barium platinum antimonide BaPtSb [P-6m2, #187]; r2SCAN meta-GGA; volume 29.9 Å³ per atom
thulium chromium boride TmCrB4 [Pbam, #55], no spin; r2SCAN meta-GGA; volume 9.4 Å³ per atom
lanthanum bismuth oxide La4Bi2O [I4/mmm, #139]; r²SCAN+rVV10; volume 29.7 Å³ per atom
MgHgSnSiP4 [I-4, #82]; r²SCANh; volume 22.9 Å³ per atom
Ti4ZnIn3 intermetallic [P4/mmm, #123]; r2SCAN meta-GGA; volume 18.4 Å³ per atom
LaHBr2 [P6_3/mmc, #194]; r²SCAN+rVV10; volume 25.4 Å³ per atom
Ti4CN3 [R-3m]; r2SCAN meta-GGA; volume 9.6 Å³ per atom
bismuth cobalt oxide BiCo2O6 [P-31m, #162]; r2SCAN meta-GGA; volume 10.5 Å³ per atom
NdThCo4 intermetallic [Pmmm, #47]; r2SCAN meta-GGA; volume 18.8 Å³ per atom
MnV2O5 [Cmcm]; r2SCAN meta-GGA; volume 11.2 Å³ per atom
V6Cr5Al intermetallic [Immm, #71]; r2SCAN meta-GGA; volume 12.9 Å³ per atom
Pm5Ag3 [I4/mcm]; r2SCAN meta-GGA; volume 27.8 Å³ per atom
BaCuSn2 [Cmcm]; GGA-PBEsol; volume 26.3 Å³ per atom
BaSi2O5 [C2/c]; r2SCAN meta-GGA; volume 15.3 Å³ per atom; vs measured: volume = 15.19 Å³/atom (diffraction)
InAsTe3 [P2_1/c, #14]; HSE06 hybrid DFT; volume 38.6 Å³ per atom
CaCN2 [R-3m, #166]; r2SCAN meta-GGA; volume 14.5 Å³ per atom; vs measured: volume = 14.54 Å³/atom (diffraction)
zirconium molybdenum carbide Zr2Mo2C3 [R-3m, #166]; r2SCAN meta-GGA; volume 12.8 Å³ per atom
calcium carbide CaC2 [I4/mmm, #139]; r2SCAN meta-GGA; volume 15.9 Å³ per atom; vs measured: CaC2 (P-1): volume = 16.32 Å³/atom (diffraction)
Rb2TiTeO6 [R3, #146]; r2SCAN meta-GGA; volume 15.9 Å³ per atom
MnGa2O4 [Fd-3m]; r2SCAN meta-GGA; volume 10.7 Å³ per atom
sodium cadmium oxide NaCd4O5 [Immm, #71]; r²SCAN+rVV10; volume 12.6 Å³ per atom
AgMg2InTe4 [I-42m]; r2SCAN meta-GGA; volume 33.9 Å³ per atom
1T-MoS2 [P-3m1, #164]; r²SCAN+rVV10; volume 17.9 Å³ per atom; vs measured: MoS2 (R3m): volume = 17.61 Å³/atom (diffraction)
Pt8Ga intermetallic [I4/mmm, #139]; r2SCAN meta-GGA; volume 15.1 Å³ per atom